Calculated properties

Crystal & Symmetry & System & Method & Remark & Result & experiment \\
\hline
vanadium hafnium silicide (V$_{2}$HfSi) & Fm$\bar{3}$m & uniaxial strain ε = +2% along [001] & DFT (PBEsol) & doubtful & crystal density 8.887 g/cm³; avg. NN distance r$_{NN}$ 2.656 angstrom; minimum first-shell distance around V 2.656 angstrom; longest V–X distance (X = first-shell neighbor) 2.656 angstrom; average transverse strain -0.889 % & - \\
CaTi2GeO6 & Fm-3m & - & DFT (PBEsol) & - & crystal density 4.456 g/cm³; avg. NN distance r$_{NN}$ 2.080 angstrom; cell parameter a 7.684 angstrom; average of the 12 shortest interatomic distances from the Ge site 2.717 angstrom & - \\
COZr$_{2}$ & P6$_{3}$/mmc & - & DFT (r2SCAN) & - & crystal density 6.809 g/cm³; avg. NN distance r$_{NN}$ 2.302 angstrom; cell parameter a 3.249 angstrom; cell length c 11.23 angstrom; average of the 6 shortest interatomic distances from the O site 2.433 angstrom & - \\
aluminum gallium nitride (AlGa$_{2}$N$_{3}$) & P3m1 & - & DFT-LDA & - & crystal density 5.328 g/cm³; avg. NN distance r$_{NN}$ 1.904 angstrom; cell parameter a 3.129 angstrom; cell length c 7.661 angstrom; average of the 4 shortest interatomic distances from the Al site 1.895 angstrom & - \\
ThCr2Si2-type As$_{2}$BaRh$_{2}$ & - & - & DFT (PBEsol) & - & crystal density 7.838 g/cm³; avg. NN distance r$_{NN}$ 2.634 angstrom; cell parameter a 4.036 angstrom; cell length c 12.82 angstrom; average of the 4 shortest interatomic distances from the Rh site 2.446 angstrom & a = 4.053, c = 12.77 Å (tetragonal ThCr2Si2 type, single crystal X-ray diffraction) \\
Hg4Cr2As3I3 & Pm & spins alternating (010) planes & DFT (PBEsol) & - & crystal density 7.185 g/cm³; avg. NN distance r$_{NN}$ 2.578 angstrom & - \\
CdMg$_{4}$SeTe$_{4}$ & R$\bar{3}$m & - & DFT (r2SCAN) & - & crystal density 5.194 g/cm³; avg. NN distance r$_{NN}$ 2.929 angstrom; cell parameter a 4.164 angstrom; cell length c 51.04 angstrom; average of the 6 shortest interatomic distances from the Mg site 2.930 angstrom & - \\
silver zinc indium selenide (AgZn$_{2}$InSe$_{4}$) & I$\bar{4}$2m & - & DFT (PBEsol) & - & crystal density 5.614 g/cm³; avg. NN distance r$_{NN}$ 2.493 angstrom; cell parameter a 5.822 angstrom; cell length c 11.68 angstrom; average of the 4 shortest interatomic distances from the Se site 2.525 angstrom & - \\
Ag$_{4}$AsSb & P4mm & - & DFT (PBE) & - & crystal density 8.521 g/cm³; avg. NN distance r$_{NN}$ 2.776 angstrom; cell parameter a 4.253 angstrom; cell length c 6.767 angstrom; mean radius of the first coordination shell around the silver site 2.956 angstrom & - \\
Mg2CdZnS4 & P3m1 & - & DFT (PBEsol) & - & crystal density 3.310 g/cm³; avg. NN distance r$_{NN}$ 2.408 angstrom; cell parameter a 3.978 angstrom; cell length c 12.98 angstrom; average of the 4 shortest interatomic distances from the S site 2.437 angstrom & - \\
In & I$\bar{4}$3d & - & DFT (r2SCAN) & doubtful & crystal density 7.185 g/cm³ & In (A6, I4/mmm): density 7.31 g/cm³ (298 K) \\
Ru4Rh2CoCuAl8 & Cmmm & - & DFT (PBEsol) & - & crystal density 7.601 g/cm³; avg. NN distance r$_{NN}$ 2.530 angstrom; cell parameter a 5.947 angstrom; lattice parameter b 11.68 angstrom; cell length c 5.964 angstrom; average of the 8 shortest interatomic distances from the Cu site 2.601 angstrom & - \\
Ag & - & - & DFT (PBEsol) & - & crystal density 10.76 g/cm³; cell parameter a 4.053 angstrom & density 10.5 g/cm³ (bulk), a = 4.09 Å (fcc) \\
Al$_{2}$As$_{2}$In$_{2}$PSb & P1 & P1 configuration, 67% heteroatomic pairs & DFT (PBE) & - & crystal density 4.485 g/cm³; avg. NN distance r$_{NN}$ 2.522 angstrom; cell parameter a 7.363 angstrom; lattice parameter b 8.506 angstrom; cell length c 10.40 angstrom & - \\
NaScZn4As4 & P2/m & - & DFT (PBEsol) & - & crystal density 5.475 g/cm³; avg. NN distance r$_{NN}$ 2.537 angstrom; cell parameter a 6.664 angstrom; lattice parameter b 4.048 angstrom; cell length c 7.076 angstrom; lattice parameter β (conventional cell) 91.34 deg & - \\
BiKO$_{6}$ScTa & P4mm & - & DFT (PBE) & - & crystal density 5.844 g/cm³; avg. NN distance r$_{NN}$ 2.154 angstrom; cell parameter a 4.003 angstrom; cell length c 10.11 angstrom; average of the 12 shortest interatomic distances from the Sc site 2.668 angstrom & - \\